crystal	symmetry	method	volume per atom [Å3/atom]	measured
CsSmCdSe3	Cmcm	BLYP	36.4	volume 31.66 Å³/atom (153 K, diffraction)